the MgHg<sub>2</sub>Te<sub>3</sub> (100) surface [#119] (6.9 Å film) was studied in DFT-PBE, where its ionization potential (IP) equals 5.06 eV.

Mn<sub>2</sub>CoPtNi<sub>12</sub> [#139] was studied in DFT-PBE, where its E<sub>form</sub> equals -0.06 eV per atom.

Within DFT-PBE, the (0001) surface of ilmenite CdSnO3 [R-3] (9.9 Å film) is found to have an electron affinity (EA) of 4.38 eV.

the perovskite LaLuO<sub>3</sub> (100) surface (9.0 Å film) was studied in DFT-PBE, where its calculated direct band gap equals 3.166 eV. Measurements on bulk LaLuO3 (perovskite, Pnma) find an optical gap of 5.6 eV.

A 2D form of ordered Mg<sub>0.5</sub>Cd<sub>0.5</sub>Cl<sub>2</sub> [#13] (2 layers) was studied in PBE0@PBE, where its calculated direct band gap equals 6.335 eV.

A neutral zinc-site vacancy in ordered Mg<sub>0.5</sub>Cd<sub>0.25</sub>Zn<sub>0.25</sub>O [#25] (32-atom cell) was studied in DFT-r2SCAN (remark: doubtful: the moment doesn't fit the electron count, so bands are partly filled on this k-mesh), where its total spin magnetic moment of the cell equals 1.85 μB and its maximum atom-resolved spin moment equals 0.203 μB.

Within DFT-PBEsol, the (10-10) surface of hcp Ag [P63/mmc] (12.4 Å film) is found to have a surface energy σ of 1.02 J m-2. Measurements on Ag (Fm-3m) find a mean surface energy of 1.12 J/m² (polycrystal).

Nitrogen-site chlorine (site 1 of 3) in ordered Hf<sub>0.6</sub>Zr<sub>0.4</sub>N [#166] (6.67% Cl) was studied in DFT-PBEsol, where its unit-cell edge length a equals 3.224 angstrom, its c equals 39.66 angstrom, its average distance from the dopant site to its 6 nearest neighbors equals 2.533 angstrom and its relative change in volume per atom equals 3.297 %.

A neutral hydrogen interstitial defect in B1 NaF (32-atom cell) was studied in DFT (LDA), where its total spin magnetic moment of the cell equals 1 μB and its maximum atom-resolved spin moment equals 0.229 μB.

In<sub>2</sub>AlP<sub>2</sub>Sb [#156] was studied in DFT-PBEsol, where its average DOS within approximately ±0.4 eV of the Fermi level equals 0.085 states/eV per atom.

Hf<sub>3</sub>TaNb<sub>2</sub>N<sub>6</sub> [#156] was studied in r2SCAN+D3(BJ)-ATM, where its average DOS within approximately ±0.4 eV of the Fermi level equals 0.287 states/eV per atom.

A (0001)-oriented slab of TaGe<sub>2</sub> (about 9 Å thick, with As for the outermost Ge) was studied in DFT-PBEsol, where its electron work function equals 4.48 eV.

the ordered KCl<sub>0.5</sub>Br<sub>0.5</sub> (11-20) surface [#166] (6.8 Å film) was studied in HSE06@PBE, where its ionization potential (IP) equals 6.42 eV.

The (10-10) surface of TaMoN2 [P-3m1] (7.5 Å film) was studied in DFT-PBEsol, where its average DOS within approximately ±0.2 eV of the Fermi level equals 0.457 states/eV per atom.

LaScAlGaO6 [R3] was studied in DFT-r2SCAN, where its formation energy referenced to the R3 phases of LaAl<sub>2</sub>GaO<sub>6</sub> and LaSc<sub>2</sub>GaO<sub>6</sub> equals -41.52 meV per atom.

Within DFT-PBEsol, the AgAuSn (100) surface [#107] (9.2 Å film) is found to have a surface energy σ of 0.81 J m-2.

Within r2SCAN+rVV10, nitrogen-site sulfur (next to 6 Zr) in Hf<sub>2</sub>Zr<sub>2</sub>CN<sub>3</sub> [#160] (1 in 12) (remark: doubtful: it includes the strain energy of another functional's geometry) is found to have a substitution energy E<sub>sub</sub> of 1.84 eV.

Within PET-OMat-S (machine-learned potential), bismuth-site silicon in In<sub>2</sub>GaP<sub>2</sub>Bi [#156] (1 in 4) is found to have a substitution energy E<sub>sub</sub> of 0.15 eV.

Within DFT-PBEsol, a 2D form of ordered Zr<sub>0.5</sub>Ti<sub>0.5</sub>SeTe (remark: doubtful) is found to have an electron work function of 5.06 eV.

the ordered Hf<sub>0.5</sub>Zr<sub>0.5</sub>O<sub>2</sub> (010) surface [#11] (5.4 Å film) was studied in DFT-PBE, where its ionization potential (IP) equals 6.55 eV.

Within DFT-PBE, the YIn<sub>2</sub>N<sub>3</sub> (001) surface [#71] (10.0 Å film) is found to have an average nearest-neighbor distance ⟨d<sub>NN</sub>⟩ of 2.276 angstrom, a film thickness t from the outermost nuclear positions of 8.251 angstrom and a shortest interatomic contact of 2.249 angstrom.

Within DFT-PBEsol, rhombohedral Sb [R-3m] is found to have a cell volume per atom of 29.8 A^3/atom. Experiment gives it a volume of 29.99 Å³/atom (78 K, diffraction).

Within DFT-PBEsol, the CoAg (110) surface [#129] (5.8 Å film) is found to have an average DOS within approximately ±0.2 eV of the Fermi level of 0.679 states/eV per atom, a spin polarisation near the Fermi level of -51.55 % and a maximum atom-resolved spin moment of 1.845 μB.

Neutral antisite aluminum on the indium sublattice in ordered ScIn<sub>0.5</sub>Al<sub>0.5</sub>O<sub>3</sub> [#146] (40-atom cell, from the pure elements) was studied in SCAN (remark: doubtful: it includes the strain energy of another functional's geometry), where its energy of formation equals -3.06 eV.